First-principles data

As measured, BiSeBr (Pnma) has a density of 6.94 g/cm³ (298 K, X-ray). BiSeBr (P3m1) was studied in r2SCAN+rVV10, where its crystal density equals 6.45 g/cm^3, its decomposition energy (negative if stable) equals 7 meV/atom and its cohesive energy equals 2.87 eV per atom.
Within r2SCAN, tetragonal rubidium tetrafluoroaluminate (I4/mcm) is found to have a ΔHf of -3.65 eV per atom.
Li2ZrSe3 (P63/mcm) was studied in PBE, where its ΔHf equals -1.29 eV per atom.
tetragonal Cu3MnFeS4 (I-42m) was studied in r2SCAN, where its crystal density equals 4.54 g/cm^3, its decomposition energy (negative if stable) equals 36 meV/atom and its cohesive energy equals 4.02 eV per atom.
Within r2SCAN+U, rhombohedral Co2CrTaO6 (R3) is found to have an atomic volume of 10.6 Å³/atom.
As measured, MgAl2S4 (Pnma) has a band gap of 4.14 eV (single crystal, 300 K, optical energy gap). rhombohedral magnesium thioaluminate (R-3m) was studied in an optimally tuned hybrid, where its calculated E_gap equals 3.85 eV.
orthorhombic Lu2ReB6 (Pmma) was studied in r2SCAN, where its ΔHf equals -0.70 eV per atom.
Within r2SCAN, tetragonal Sc2NiGa8 (P4/mmm) is found to have a net magnetization of 0.00 Bohr magnetons per atom.